Simulation summary

Compound, Space group, Theory, Remark, Result, experiment
CaGe3Se4, Pm, r²SCAN+rVV10, -, volume 24.1 Å³/atom, -
PtCaF6, R-3, r²SCAN+rVV10, -, shear modulus 15 GPa; Young's modulus 38 GPa, -
DyCl3, C2/m, r²SCAN+rVV10, -, energy of formation -2.68 eV/atom, formation enthalpy -976.2 kJ/mol
Ag2SiS3, P21/c, r2SCAN meta-GGA, -, "share of the positive part of the expansion at 300 K that modes with a negative Grüneisen parameter cancel, by r2SCAN 0.00 %; mean linear thermal expansion at 300 K in the full quasi-harmonic approximation by r2SCAN 21.2 10⁻⁶/K; highest thermal expansion in any direction at 300 K by r2SCAN 32.2 10⁻⁶/K; lowest thermal expansion in any direction at 300 K by r2SCAN -1.0 10⁻⁶/K; thermal expansion along the least expanding axis at 300 K by r2SCAN -1.0 10⁻⁶/K", -
Ba3Sn2, P4/mbm, r2SCAN meta-GGA, the magnetic order is undecided, net moment 0.09 μB/atom, -
Zn3Zr3N, Fd-3m, "phonons alone in r²SCAN, at 300 K", -, "mean free path of electrons at 300 K in r2SCAN, with any correction for spin-orbit coupling 3.0 nm; phonon-limited resistivity at 300 K 127.89 μΩ cm", -
Y3Te2S2, C2/m, r²SCAN+rVV10, -, shear modulus 31 GPa; Young's modulus 79 GPa, -
Sr-åkermanite (MgSr2Si2O7), P-421m, HSE06 hybrid DFT, -, calculated band gap 6.32 eV, "optical gap 7.0 eV (roughly, between 10 K and room temperature, from the excitation spectra of Eu²⁺)"
InV3O8, P1, "r²SCAN+U, with HSE06's ε∞", -, "highest vibration at Γ, with the longitudinal shift 1025 cm⁻¹; largest principal refractive index 2.33", -
Sn2Pt2Ba, P21/m, r2SCAN meta-GGA, -, calculated band gap 0.00 eV, -
NiV2S4, C2/m, r2SCAN meta-GGA, -, density 4.26 g/cm³; energy above competing phases 10 meV/atom; cohesive energy 4.71 eV/atom; states at Fermi level 0.22 per eV per atom, -
rocksalt ScAs, Fm-3m, r²SCAN+rVV10, -, net moment 0.00 μB/atom, -